r2SCAN+rVV10 run on rutile GeO2 (space group P42/mnm) finished: volume per atom = 9.2 Å³/atom [observed: volume = 9.20 Å³/atom (diffraction)]
HSE06 run on strontium calcium hafnium oxide (Sr₃Ca₂Hf₄O₁₃) (space group Cmc2₁) finished: magnetization M = 0.00 μ_B/atom
r2SCAN+rVV10 run on magnesium palladium oxide (Mg₂Pd₃O₈) (space group C2/m), (100) slab finished: IP = 7.90 eV
PBEsol run on NbMoGa₆ intermetallic (space group P4/mmm) finished: calculated electronic band gap = 0.00 eV